{"compound": "PtZnSb3", "space_group": "I4mm, No. 107", "method": "PBE+D3(BJ)", "lattice parameter a [Å]": 3.594, "unit-cell parameter c [Å]": 16.53, "D_calc [g cm⁻³]": 9.735, "mean NN distance [Å]": 2.806}
{"compound": "BaZrAu4Al4", "space_group": "P4mm, No. 99", "system": "P = 4 GPa", "method": "optB88-vdW", "D(E) averaged from about 0.2 eV below to about 0.2 eV above EF [states/eV per atom]": 0.512}
{"compound": "AuCu3", "space_group": "P-6m2, No. 187", "method": "EAM (force field)", "cell volume per atom [Å^3/atom]": 14, "expt.": "AuCu3 (Pm-3m): volume = 13.08 Å³/atom (diffraction)"}
{"compound": "WMo3N4", "space_group": "P6_3mc, No. 186", "system": "P = 7.5 GPa", "method": "r2SCAN", "relative change in volume ΔV/V0 [%]": -1.999}
{"compound": "Ti3MoS7Se", "space_group": "P3m1, No. 156", "system": "uniaxially strained by +3.6% along [11-20]", "method": "r2SCAN", "calculated band-gap energy [eV]": 0.0}
{"compound": "MoReSe4", "space_group": "P-6m2, No. 187", "method": "LDA", "remark": "doubtful: it includes the strain energy of another functional's geometry", "ΔHf [eV per atom]": -0.4}
{"compound": "wurtzite InBi", "method": "PBEsol", "remark": "doubtful", "D(E) averaged from about 0.2 eV below to about 0.2 eV above EF [states/eV per atom]": 0.050}
{"compound": "Au4InGe", "space_group": "P-6m2, No. 187", "method": "PBE", "ΔHf [eV per atom]": 0.0}
{"compound": "NaLiFe2F6", "space_group": "Amm2", "system": "-1% uniaxial strain along [001]", "method": "LDA", "net magnetization [μ_B/atom]": 0.8}
{"compound": "Hf2SiN4", "space_group": "I-42d, No. 122", "system": "ε_biax = +2.4% in the (001) plane, all other strains zero", "method": "MACE-MPA-0+D3(BJ) (machine-learned potential)", "E(ε) − E(0) [meV per atom]": 18.20, "mean in-plane stress (negative in compression) [GPa]": 9.655}
{"compound": "MgIn2S4", "space_group": "Fd-3m", "method": "PET-MAD-S 1.6 (machine-learned potential)", "cell volume per atom [Å^3/atom]": 22, "expt.": "volume = 21.80 Å³/atom (diffraction)"}
{"compound": "FeCoPtNi", "space_group": "Pmmm, No. 47", "system": "uniaxially strained by +1.5% along [010]", "method": "PBEsol", "cell volume per atom [Å^3/atom]": 12}
{"compound": "CoPtSi2", "space_group": "P4/mmm, No. 123", "method": "PET-OMat-S (machine-learned potential)", "remark": "doubtful: it relaxed to a cell whose proportions differ from the given one's by over 8%", "stiffness matrix element C44 [GPa]": 15.31, "Hill-averaged Poisson ratio": 0.466, "vL (polycrystal) [km s⁻¹]": 4.481, "vt (polycrystal) [km s⁻¹]": 1.131, "θD from the mean sound velocity [K]": 164.9}
{"compound": "TaNbP2", "space_group": "P-6m2, No. 187", "method": "LDA", "D(E) averaged from about 0.2 eV below to about 0.2 eV above EF [states/eV per atom]": 0.179, "average vF [10⁵ m/s]": 3.599}
{"compound": "ZnGeN2", "space_group": "P-6m2, No. 187", "system": "P = 0.5 GPa", "method": "PBE+D3(BJ)", "lattice parameter a [Å]": 3.297, "D_calc [g cm⁻³]": 5.486, "mean NN distance [Å]": 1.903, "d_min(Ge–first shell) [Å]": 1.903, "largest Ge–ligand distance in the first coordination shell [Å]": 1.903, "relative change in volume ΔV/V0 [%]": -0.921}
{"compound": "LiKTa2O6", "space_group": "R3, No. 146", "method": "HSE03", "calculated band-gap energy [eV]": 3.8}